- Mn5Al2Ge [I4/mmm]: DFT-r2SCAN ρ 6.06 g/cm³, decomposition energy (negative if stable) 13 meV per atom, E_coh per atom 3.63 eV atom⁻¹, total DOS at the Fermi energy 0.55 per eV per atom
- inverse perovskite Nd3InN: DFT-r2SCAN average volume per atom 25.4 Å³/atom; vs expt.: volume 24.70 Å³/atom (diffraction)
- orthorhombic SrCd3O4 [Cmmm]: the study of doping limits (r2SCAN, against HSE06's band edges) n-type pinning energy below the CBM -1.41 eV
- monoclinic InGa2AlO6 [C2/c], (110) slab: DFT-r2SCAN (remark: about 0.4 eV more on a face of like energy) semi-local DFT electron affinity (EA) 4.37 eV, ionisation energy I at the semilocal level 7.12 eV
- hexagonal MnNb3Se8 [P-6m2]: r2SCAN+rVV10 average volume per atom 22.0 Å³/atom
- monoclinic Al48TiGe11O96 [C2/m]: DFT-r2SCAN average volume per atom 9.9 Å³/atom
- Ti2TlC MAX phase: DFT-r2SCAN specific surface energy of the easiest face in its most favourable termination 1.22 J/m2, work function of the most stable termination of the lowest-energy surface 4.30 eV
- tetragonal FePd7 [I4/mmm], (114) slab: DFT-r2SCAN electron work function 5.03 eV
- trigonal Ba3ZnTiWO9 [P3m1]: DFT-HSE06 total magnetic moment per atom 0.00 μB per atom
- MgZn2Se3 [Cc]: a hybrid's calculation of manganese's light (HSE06 ΔSCF on r2SCAN+U's structure, scaled to measurement) photon energy of Mn(II) emission 2.175 eV
- half-Heusler LiBeSb, (210) slab: r2SCAN+rVV10 γ_surf 1.10 J/m2
- La3FeO6 [Cmc21]: r2SCAN (on a learned potential's structures, which DFT didn't relax again where its forces were small, with any size correction from that potential's own relaxations) lowest energy barrier for long-range migration of interstitial Cu 0.223 eV
- tetragonal La5ZnTe4 [I4/m]: r2SCAN+rVV10 average volume per atom 33.1 Å³/atom
- Cs3TiTe3 [C2/m]: DFT-HSE06 calculated Eg (direct) 1.87 eV
- tetragonal HfNi2Rh [P4/mmm], neutral missing Hf atom (v_{Hf}), Hf-rich: DFT-r2SCAN energy of formation 5.04 eV
- orthorhombic LiVSiO4 [Pnma]: r2SCAN+U ρ 3.59 g/cm³, decomposition energy (negative if stable) 15 meV per atom